Calculated properties

According to DFT (r2SCAN), tetragonal GeMoO5 (P4/n, No. 85) has a volume of 12 Å³ per atom. According to DFT (r2SCAN), monoclinic O6TcTi2 (P2/m, No. 10) has a volume of 11 Å³ per atom. At the r²SCAN+rVV10 level, monoclinic BCr2InS6 (P21/c, No. 14) shows a volume of 18 Å³ per atom. At the DFT (r2SCAN) level, Si4C4HF (P3m1) shows a volume of 11 Å³ per atom. At the r²SCAN+rVV10 level, trigonal GeHf2NiTe5 (P-3m1, No. 164) shows a volume of 27 Å³ per atom. According to DFT (r2SCAN), orthorhombic zinc zirconate (Pca21, No. 29) has a volume of 11 Å³ per atom. According to DFT (r2SCAN), Sc4B3Bi (P3m1) has a volume of 18 Å³ per atom. According to DFT (r2SCAN), trigonal C2Ca2GaN5 (P3, No. 143) has a volume of 14 Å³ per atom. According to r²SCAN+rVV10, trigonal B7Br3Cl3CoMnMo4N7NiS7Se (P-3, No. 147) has a volume of 17 Å³ per atom. At the DFT (r2SCAN) level, tetragonal CrCuMgSnVZn (P4/mmm, No. 123) shows a volume of 16 Å³ per atom. According to r²SCAN+U, orthorhombic CoO4Sn (Pbcn, No. 60) has a volume of 10 Å³ per atom. According to r²SCANh, cubic calcium titanate has a volume of 11 Å³ per atom. Experiment gives CaTiO3 (Pnma) a volume of 11.18 Å³/atom (diffraction). At the DFT (r2SCAN) level, Sc3ZrN (P-3m1) shows a volume of 19 Å³ per atom. At the r²SCAN+rVV10 level, monoclinic AsSc3Se6 (C2, No. 5) shows a volume of 24 Å³ per atom. According to revTPSS, CaYPt2 (Cmcm) has a volume of 22 Å³ per atom. At the r²SCAN+rVV10 level, trigonal BiZn3 (P-3, No. 147) shows a volume of 19 Å³ per atom. At the r²SCAN+U level, rhombohedral CaCu3O12Tc3Ti (R-3, No. 148) shows a volume of 10 Å³ per atom. At the DFT (r2SCAN) level, HfSi2N4 (C2/c) shows a volume of 11 Å³ per atom. At the DFT (r2SCAN) level, orthorhombic Ge9Ta (Cmcm, No. 63) shows a volume of 21 Å³ per atom. At the DFT (r2SCAN) level, monoclinic ClFe2O10P3 (C2, No. 5) shows a volume of 15 Å³ per atom. At the DFT (PBEsol) level, tetragonal Be3CoO (P-4m2, No. 115) shows a volume of 8 Å³ per atom. At the DFT (r2SCAN) level, tetragonal AgCu2S4Sb (I-42m, No. 121) shows a volume of 21 Å³ per atom. At the DFT (r2SCAN) level, hexagonal Ge2Mn2NbTi (P-62m, No. 189) shows a volume of 15 Å³ per atom. According to r²SCAN+U, orthorhombic F6Sr2Ti (Cmcm, No. 63) has a volume of 15 Å³ per atom. According to DFT (r2SCAN), NbTcO4 (I41md) has a volume of 11 Å³ per atom. According to DFT (r2SCAN), monoclinic As3Sr5 (C2/m, No. 12) has a volume of 32 Å³ per atom. According to r²SCAN+rVV10, Y4As2Se3 (Cmcm) has a volume of 26 Å³ per atom. According to r²SCAN+rVV10, OsSbSe (P21) has a volume of 20 Å³ per atom. According to DFT (r2SCAN), monoclinic O4RuTc (P21, No. 4) has a volume of 11 Å³ per atom. At the r²SCAN+U level, monoclinic MgNiO4Zr (P2/c, No. 13) shows a volume of 11 Å³ per atom. According to r²SCAN+rVV10, triclinic LaNbSe5V2 (P1, No. 1) has a volume of 22 Å³ per atom. At the r²SCAN+rVV10 level, La3MoAs5 (P1) shows a volume of 25 Å³ per atom.